According to PBE+D3(BJ), ordered Zr0.5Ti0.5S2 in P-3m1 ((0001) biaxial strain, ε = +1.2%) has a volume of 20.3 Å^3/atom. According to PET-OMat-S (machine-learned potential), BaPbZr2O6 in Amm2 has a volume of 15.1 Å^3/atom. According to SevenNet-0 (machine-learned potential), WMnFe4 in P63mc has a volume of 11.8 Å^3/atom. According to SevenNet-0 (machine-learned potential), Cs3Rb5O4 in R3m (remark: doubtful: it relaxed to a cell whose proportions differ from the given one's by over 8%) has a volume of 38.7 Å^3/atom. According to DFT-PBE, Pd3PtGe2Si2 in Pm has a volume of 15.9 Å^3/atom. At the r²SCAN+D3(BJ) level, ordered SnTe1.5S0.5 in Cm shows a volume of 30.0 Å^3/atom. When TiO2 (I41/amd) is measured, the volume is 12.01 Å³/atom (diffraction). According to DFT (LDA), anatase TiO2 in I41/amd has a volume of 11.0 Å^3/atom. According to MACE-MPA-0 (machine-learned potential), Ca4AsSbO in I4mm has a volume of 25.0 Å^3/atom. At the DFT-PBEsol level, V2STe2 in P-6m2 shows a volume of 21.3 Å^3/atom. At the GFN1-xTB (tight binding) level, ordered Sn0.25Ge0.5Si0.25 in Cm (-1.5% uniaxial deformation along [100]) shows a volume of 25.3 Å^3/atom. According to PET-MAD-S 1.6 (machine-learned potential), PbBi2Te4 in I-4m2 has a volume of 36.7 Å^3/atom. According to PET-MAD-S 1.6 (machine-learned potential), ordered In0.4Ga0.4Al0.2As in R3m ((0001) biaxial strain, ε = +3%) has a volume of 26.2 Å^3/atom. According to DFT-PBEsol, WMo2 in Fmmm has a volume of 15.5 Å^3/atom. At the MACE-MPA-0 (machine-learned potential) level, Pt3Pd2Ni3Si4 in Pm (+1.5% uniaxial deformation along [001]) shows a volume of 13.5 Å^3/atom. At the MACE-MPA-0 (machine-learned potential) level, InGa2ScN4 in P-42m (+2% uniaxial strain along [100]) shows a volume of 13.5 Å^3/atom. Experimentally, LiBr (Fm-3m) has a volume of 20.81 Å³/atom (diffraction). At the SevenNet-0+D3(BJ) (machine-learned potential) level, zinc-blende LiBr shows a volume of 24.3 Å^3/atom.